According to r2SCAN+rVV10//rev-vdW-DF2, the (001) surface of Ni2Si in Pnma (outer planes as cut: Si/Ni/Ni/Si at depths of 0.0/0.4/1.2/1.6 Å, axes: 5.0 × 3.7 × 7.0 Å) (remark: not checked against measurements) has a work function of 5.0 eV. Experimentally, Ni2Si (Pnma) has a work function of 4.94 eV.

At the RPBE//rev-vdW-DF2 level, the (100) surface of RuAl in Pm-3m (outer planes as cut: Ru/Al/Ru/Al at depths of 0.0/1.5/3.0/4.5 Å) (remark: not checked against measurements) shows a work function of 4.1 eV.

According to GGA-PBEsol, a pseudomorphic W monolayer on Ta(110) (remark: the added element's arrangement is assumed) has a work function of 4.8 eV.

At the GGA-PBEsol level, cleavage through a sheet of Si on Co sites in the (0001) plane of Co in No. 194 (Si at the cleaved surface after relaxation, Si areal density 4.78 nm⁻², i.e. 1 per 4 in-plane primitive cells, uncharged cell, interlayer spacing 1.98 Å at the cut) shows a work function (of the face with Si) of 5.0 eV.

At the optB88-vdW//rev-vdW-DF2 level, the (210) surface of NiAl in No. 221 (outer planes as cut: Al/Ni/Al/Ni at depths of 0.0/0.6/1.3/1.9 Å) (remark: not checked against measurements) shows a work function of 4.5 eV. Experiment gives NiAl (Pm-3m) a work function of 4.8 eV (single crystal, (110) face).

At the rev-vdW-DF2 level, the (210) surface of RhAl in No. 221 (outer planes as cut: Al/Rh/Al/Rh at depths of 0.0/0.7/1.3/2.0 Å) (remark: not checked against measurements) shows a work function of 4.3 eV.

At the r2SCAN+rVV10 on rescaled PBEsol geometries level, the (4 3 -1) surface of MoSi2 (C11b structure, unreconstructed, vicinal to (110), second lowest-energy edge termination in PBEsol at midway chemical potentials, whose least coordinated atom is Si with 5 neighbours, with 1 more Si atom per period than the crystal and its terraces would have) (remark: not checked against measurements) shows a work function of 4.6 eV.

According to RPBE//rev-vdW-DF2, the (210) surface of Mo3Al in No. 223 (outer planes as cut: Al/Mo/AlMo4/Mo at depths of 0.0/0.6/1.1/1.7 Å) (remark: not checked against measurements) has a work function of 4.2 eV.

According to rev-vdW-DF2, the (0001) surface of Ru in P63/mmc (remark: not checked against measurements) has a work function of 5.3 eV. In the lab, Ru (hcp, P63/mmc) shows a work function of 5.4 eV (single crystal, (0001) face).

At the rev-vdW-DF2 level, the (10-10) surface of WAl5 in No. 182 (outer planes as cut: Al4/Al3W/Al3W/Al4 at depths of 0.0/1.4/2.8/4.2 Å) (remark: not checked against measurements) shows a work function of 4.0 eV.

At the RPBE//rev-vdW-DF2 level, the (100) surface of Rh2Si in No. 62 (outer planes as cut: Rh/Rh/Si/Si at depths of 0.0/0.7/1.1/1.4 Å, axes: 5.5 × 3.9 × 7.4 Å) (remark: not checked against measurements) shows a work function of 4.3 eV.

At the r2SCAN+rVV10//rev-vdW-DF2 level, the (111) surface of TiSi in No. 62 (outer planes as cut: Si/Si/Ti/Si at depths of 0.0/0.3/1.0/1.1 Å, axes: 6.5 × 3.6 × 5.0 Å) (remark: not checked against measurements) shows a work function of 4.8 eV.

According to optB88-vdW//rev-vdW-DF2, the (102) surface of IrSi in Pnma (outer planes as cut: Ir/Ir/Si/Ir at depths of 0.0/0.5/1.1/1.4 Å, axes: 5.6 × 3.3 × 6.3 Å) (remark: not checked against measurements) has a work function of 5.0 eV. In experiments on IrSi (Pnma), the work function is 5.08 eV (photoemission in UHV).

According to rev-vdW-DF2, the (103) surface of NbAl3 in I4/mmm (outer planes as cut: Al/Nb/Al/Al at depths of 0.0/0.6/1.2/1.7 Å, axes: 3.8 × 3.8 × 8.6 Å) (remark: not checked against measurements) has a work function of 4.5 eV.

At the RPBE on rescaled PBEsol geometries level, the (3 3 -2) surface of WSi2 (C11b structure, unreconstructed, vicinal to (110), third lowest-energy edge termination in PBEsol at midway chemical potentials, whose least coordinated atom is W with 5 neighbours, with 1 fewer Si atom per period than the crystal and its terraces would have) (remark: not checked against measurements) shows a work function of 3.9 eV.

At the RPBE level, 1/4 ML Cl on Cu(100) (remark: the added element's arrangement is assumed) shows a work function of 4.9 eV.

According to GGA-PBEsol, Ir(111) with 25% of its top-layer atoms replaced by Al (remark: the added element's arrangement is assumed) has a work function of 5.3 eV.

At the RPBE on rescaled PBEsol geometries level, the (113) surface of TiN in Fm-3m (unreconstructed, vicinal to N-ended (111), lowest-energy edge termination in PBEsol at midway chemical potentials, whose least coordinated atom is N with 3 neighbours, with 0.33 fewer N atoms per period than the crystal and its terraces would have) (remark: not checked against measurements) shows a work function of 4.3 eV. Experiment gives TiN (Fm-3m) a work function of 3.75 eV.

At the RPBE level, Mo(110) with 25% of its top-layer atoms replaced by Co (remark: the added element's arrangement is assumed) shows a work function of 4.3 eV.

At the r2SCAN+rVV10//rev-vdW-DF2 level, the (211) surface of CoSi2 in Fm-3m (remark: not checked against measurements) shows a work function of 5.0 eV. In experiments on CoSi2 (Fm-3m), the work function is 4.4 eV (approximate mid-value of reported values).

At the r2SCAN+rVV10//rev-vdW-DF2 level, the (10-10) surface of Pd2Si in No. 189 (outer planes as cut: Pd2Si/Pd/Si/Pd at depths of 0.0/1.5/1.9/2.2 Å) (remark: not checked against measurements) shows a work function of 4.7 eV. Experimentally, Pd2Si (P-62m) has a work function of 5.1 eV.

According to LDA on rescaled PBEsol geometries, the (223) surface of NiSi2 (fluorite structure, unreconstructed, terrace ending in a whole Si-Ni-Si layer, vicinal to (111), third lowest-energy edge termination in PBEsol at midway chemical potentials, whose least coordinated atom is Ni with 4 neighbours, with 1 fewer Si atom per period than the crystal and its terraces would have) (remark: not checked against measurements) has a work function of 4.7 eV.

According to RPBE, W(110) under 1.5% of biaxial compression has a work function of 4.7 eV.

At the LDA on rescaled PBEsol geometries level, the (243) surface of Al in No. 225 (stepped surface with (111) terraces, unreconstructed) (remark: not checked against measurements) shows a work function of 4.3 eV. When Al (fcc, Fm-3m) is measured, the work function is 4.2 eV (photoelectric).

At the optB88-vdW//rev-vdW-DF2 level, the (001) surface of CuAl in C2/m (outer planes as cut: Cu/Cu/Al/Al at depths of 0.0/0.1/1.3/1.5 Å, axes: 12.1 × 4.1 × 6.9 Å) (remark: not checked against measurements) shows a work function of 4.6 eV.

At the r2SCAN+rVV10 on rescaled PBEsol geometries level, the (401) surface of Rh in No. 225 (stepped surface with (100) terraces, unreconstructed) (remark: not checked against measurements) shows a work function of 4.9 eV. As measured, Rh (fcc, Fm-3m) has a work function of 4.8 eV (photoelectric).

According to r2SCAN on r2SCAN+rVV10 geometries, the clean (010) face of orthorhombic NiSi (Pnma, shortest axis b) (remark: the thin slab distorts; the surface is metastable, as it has a lower form) has a work function of 4.7 eV.

According to r²SCAN, the (100) surface of FeAl in No. 221 (17.0 Å thick slab with Fe- and Al-terminated faces, cleaved between planes 1.42 Å apart, relaxed in a (1×1) surface cell) (remark: a lower, probably false magnetic state was set aside) has a work function (on the side cut with Fe outermost) of 4.1 eV and a work function (on the side cut with Al outermost) of 3.1 eV.

At the RPBE level, bare C54-TiSi2(001) (remark: the thin slab distorts; the surface is metastable, as it has a lower form) shows a work function of 3.7 eV.

At the RPBE//rev-vdW-DF2 level, the (001) surface of HfSi in No. 62 (outer planes as cut: Hf/Si/Si/Hf at depths of 0.0/0.1/1.2/1.3 Å, axes: 6.9 × 3.8 × 5.2 Å) (remark: not checked against measurements) shows a work function of 3.7 eV.

At the RPBE//rev-vdW-DF2 level, the (11-21) surface of VSi2 in No. 180 (outer planes as cut: VSi2/VSi2/VSi/Si at depths of 0.0/0.4/0.7/0.8 Å) (remark: not checked against measurements) shows a work function of 4.3 eV. In the lab, VSi2 (P6222) shows a work function of 3.2 eV (298 K).

According to RPBE//rev-vdW-DF2, the (331) surface of PtAl2 in No. 225 (outer planes as cut: Pt/Al/Al/Pt at depths of 0.0/0.3/1.0/1.4 Å) (remark: not checked against measurements) has a work function of 4.3 eV.